{"compound": "orthorhombic Cu2 S3 Si1", "space_group": "#36", "system": "+2.25% biaxial strain in the (010) plane", "method": "HISS", "calculated bandgap energy [eV]": 2.76, "experiment": "unstrained Cu2 S3 Si1 (phase not stated): band gap = 2.56 eV"}
{"compound": "orthorhombic calcium sulfate (CaSO4)", "space_group": "#31", "method": "DFT-PBEsol", "remark": "without LO-TO splitting", "highest Γ-point phonon frequency [cm^-1]": 1106, "experiment": "CaSO4 (Cmcm): highest zone-centre phonon = 1160 cm⁻¹ (Raman)"}
{"compound": "monoclinic ordered Ge0.8Sn0.2", "space_group": "#12", "method": "PET-OMat-S (machine-learned potential)", "ΔHf [eV atom⁻¹]": 0.03}
{"compound": "orthorhombic Au2 Se3 Ti1", "space_group": "#44", "method": "DFT (LDA)", "calculated Eg (direct) [eV]": 0.503}
{"compound": "monoclinic ordered InSe0.5S0.5", "space_group": "#8", "system": "+2% uniaxial strain along [010]", "method": "MACE-MPA-0+D3(BJ) (machine-learned potential)", "strain energy Es [meV atom⁻¹]": 1.696, "uniaxial stress σ (positive in tension) [GPa]": 1.086}
{"compound": "trigonal ordered Zr1.5Ti0.5BiAs", "space_group": "#156", "method": "r2SCAN-L", "average volume per atom [Å^3/atom]": 22.5}
{"compound": "monoclinic ordered ZnSiP1.5Sb0.5", "space_group": "#5", "method": "DFT (r2SCAN)", "remark": "doubtful", "total (electronic + ionic) dielectric constant": 12.5}
{"compound": "tetragonal Al5 Rh3", "space_group": "#99", "method": "DFT-PBEsol", "ΔHf [eV atom⁻¹]": -0.51}
{"compound": "tetragonal C1 Fe1 Mg1 Ni2", "space_group": "#123", "method": "DFT-PBEsol", "total magnetic moment per atom [μB per atom]": 0.02}
{"compound": "monoclinic potassium dititanate (K2Ti2O5)", "space_group": "#12", "method": "r2SCAN+D3(BJ)", "ΔHf [eV atom⁻¹]": -2.94}
{"compound": "tetragonal Cu1 Sr2", "space_group": "#140", "system": "on the lattice of Sr2Au", "method": "DFT (r2SCAN)", "ρ0λ along c [10⁻¹⁶ Ω m²]": 18.02}
{"compound": "tetragonal Ag1 La1 O1 Se1", "space_group": "#129", "method": "DD-RSH-CAM+SOC", "calculated Eg (direct) [eV]": 2.466}
{"compound": "rock salt magnesium selenide", "system": "-2% biaxial strain in the (001) plane", "method": "WC", "calculated bandgap energy [eV]": 1.71, "experiment": "unstrained MgSe (zinc blende, F-43m): band gap = 4.05 eV (300 K)"}
{"compound": "tetragonal Cd1 N2 Si1", "space_group": "#122", "system": "+2.4% biaxial strain in the (001) plane, other dimensions held", "method": "DFT (LDA)", "total (electronic + ionic) dielectric constant": 12.3}
{"compound": "monoclinic calcium tungstate (CaWO4)", "space_group": "#13", "method": "DFT-PBEsol", "calculated Eg (direct) [eV]": 3.595}
{"compound": "SnHg4Se2Te3", "space_group": "R3m", "method": "DFT-PBEsol", "wavenumber of the lowest-lying optical phonon at the Brillouin zone centre (negative if imaginary) [cm^-1]": 22.33}
{"compound": "monoclinic Cs2 F4 O2 Os1", "space_group": "#12", "method": "OFR2", "calculated bandgap energy [eV]": 1.28}
{"compound": "tetragonal Ag1 In2 Li1 Se4", "space_group": "#82", "method": "DFT (r2SCAN)", "D_calc [g cm⁻³]": 5.038, "average nearest-neighbor distance ⟨dNN⟩ [Å]": 2.583, "a [Å]": 6.079, "unit-cell edge length c [Å]": 11.78, "average distance from the Ag site to its 4 nearest neighbors [Å]": 2.657}
{"compound": "MnAuNi", "space_group": "I4mm", "method": "BLYP", "remark": "not the ground state", "total magnetic moment per atom [μB per atom]": 1.39}
{"compound": "cubic Ag1 Au1 Mg1 Zr1", "space_group": "#216", "method": "DFT (LDA)", "density of electronic states g(E) within roughly 0.2 eV on either side of the Fermi level [states/eV per atom]": 0.427, "mean carrier speed at the Fermi energy [10⁵ m/s]": 5.073}
{"compound": "orthorhombic ordered GaP0.25As0.25Sb0.5", "space_group": "#25", "method": "DFT (LDA)", "average volume per atom [Å^3/atom]": 24.2}
{"compound": "HfTa2NbC4", "space_group": "P4/mmm", "method": "DFT (r2SCAN)", "ΔHf [eV atom⁻¹]": -0.84}
{"compound": "orthorhombic Al2 Cu1 Li4 Zn1", "space_group": "#65", "method": "DFT-PBEsol", "average volume per atom [Å^3/atom]": 14.5}
{"compound": "hexagonal Bi1 Se2 Ti1", "space_group": "#187", "method": "AM05+SOC", "remark": "doubtful", "density of electronic states g(E) within roughly 0.2 eV on either side of the Fermi level [states/eV per atom]": 0.662}